First-principles data

VNb2CN2 (I4/mmm), on the lattice of TiNb2CN2 by r²SCAN+D3(BJ)+SOC => average DOS within approximately ±0.2 eV of the Fermi level 0.510 states/eV per atom
Mg2Zn3SSe4 (Cm) by PBEsol => hole effective mass (harmonic mean over directions) 0.364 mₑ, Voigt–Reuss–Hill shear modulus 22.22 GPa, aggregate Young's modulus Y (VRH) 59.27 GPa, Poisson's ratio (Voigt–Reuss–Hill average) 0.334, longitudinal wave speed c_L in a polycrystal 4.572 km/s, shear sound speed (polycrystalline) 2.285 km/s
monoclinic Ba2BiNbO6 (C2/m, no. 12) by PBEsol => electron effective mass m* 0.48 mₑ
rutile GeO2 (P42/mnm), +2% uniaxial strain along [001] by r²SCAN => calculated E_g 2.2 eV [expt.: unstrained GeO2 (rutile, P42/mnm): band gap 4.68 eV (10 K, optical absorption)]